At the PBE0 level, ordered inverse spinel TiMg2O4 shows a V/N of 10.7 Å3/atom. In experiments on Ni17Y2 (P63/mmc), the saturation moment per atom is 0.242 μB (magnetic measurement). At the r²SCAN level, Ni17Y2 (R-3m) shows a largest atomic magnetic moment of 0.64 μ_B, a Js of 0.45 T, a magnitude of the spin polarization at the Fermi level of 71 % and an energetic preference for ferromagnetism over the lowest-lying alternative ordering of 35 meV per magnetic atom. At the PBE level, CoPd2 (Immm) shows an E_AFM − EFM at the same geometry of 116.2 meV per magnetic atom, a Δ(E_↑↓ − E_↑↑) per 1% increase in cell volume of -1.13 meV per magnetic atom, a relative volume excess of the ferromagnetic state over the antiparallel spin state of -0.24 % and a ratio of magnetic moment magnitudes, parallel to antiparallel spin order of 1.15. According to r²SCAN linear response, mean field, WNi2MgN4 (I4/mmm) has a mean-field Néel temperature T_N from linear-response theory of 766 K. According to r²SCAN, Ta2SrAg2O7 (C2/m) has a bulk modulus B0 of 134 GPa. According to r²SCAN+rVV10, NiHgCs2Br6 (Fm-3m) has a theoretical minimum direct band gap of 0.09 eV. At the r²SCAN level, In4Mn6MgGe2 (Amm2) shows a crystallographic density Dx of 6.86 g/cm^3, an energy above the convex hull of competing phases of 58 meV atom⁻¹, a cohesive energy Ec of 3.04 eV/atom and a N(EF) of 0.37 per eV per atom. At the r²SCAN level, Ru3CoCa2Si4 (P-4m2) shows a magnetic moment per atom of 0.00 μ_B/atom. At the r²SCAN+U level, Co2KCs2O5 (Cm) shows a theoretical VBM–CBM gap of 1.46 eV. According to PBE, Mn2KO4 (P21/m) has a crystallographic density Dx of 3.89 g/cm^3, an energy above the convex hull of competing phases of -13 meV atom⁻¹, a cohesive energy Ec of 4.79 eV/atom and a N(EF) of 0.52 per eV per atom. According to r²SCAN, InIr2Sr2 (C2/c) has a magnetic moment per atom of 0.00 μ_B/atom. At the r²SCAN+U level, VP2O7 (P21) shows a crystallographic density Dx of 2.97 g/cm^3. When LiI (Fm-3m) is measured, the volume is 27.00 Å³/atom (diffraction). At the HSE06 level, LiI (P63mc) shows a V/N of 33.0 Å3/atom. In the lab, LiVO3 (C2/c) shows a band gap of 3.1 eV (powder, 295 K, diffuse reflectance). At the GW (G0W0@r²SCAN) level, monoclinic LiVO3 (C2/c) shows a theoretical VBM–CBM gap of 5.46 eV. According to PBE, Pt17Gd2 (R-3m) has a crystallographic density Dx of 17.63 g/cm^3, an energy above the convex hull of competing phases of 19 meV atom⁻¹, a cohesive energy Ec of 5.76 eV/atom and a N(EF) of 0.78 per eV per atom. At the r²SCAN level, CrMnAgO4 (Imma) shows a V/N of 11.2 Å3/atom. According to r²SCAN, Au2SrF8 (I422) has a ΔHf of -2.08 eV/atom. At the r²SCAN+rVV10 level, HfLi2I6 (P312) shows a V/N of 33.5 Å3/atom. According to r²SCAN, Sr2CuTeO6 (I4/m) has a G of 55 GPa and a Young's modulus of elasticity of 145 GPa. At the PBEsol+DMFT at 600 K, paramagnetic level, Pd2CuF6 (P21/c) (double counting: following, kelvin: 600) shows a DMFT long-time local moment along one axis in the paramagnetic state, maximum over sites of 1.9 μ_B and a largest equal-time local moment ⟨m_z²⟩^(1/2) from dynamical mean-field theory (DMFT) of 1.89 μ_B. According to HSE06, CuLa2KS4 (C2/m) has a theoretical VBM–CBM gap of 0.75 eV. At the the Hubbard-I limit (on PBEsol, with multiplets scaled to measurement) level, Sm2Mg5Ni2Cd (C2/m) shows a f-ion valence in the Hubbard-I approximation of 3 and a valence-band-to-f charge-transfer energy in the Hubbard-I approximation of 1.1 eV. According to PBE, beta-ZrSi has a G of 93 GPa and a Young's modulus of elasticity of 229 GPa. At the r²SCAN level, GdRh2H3 (R-3m) shows a bulk modulus B0 of 131 GPa.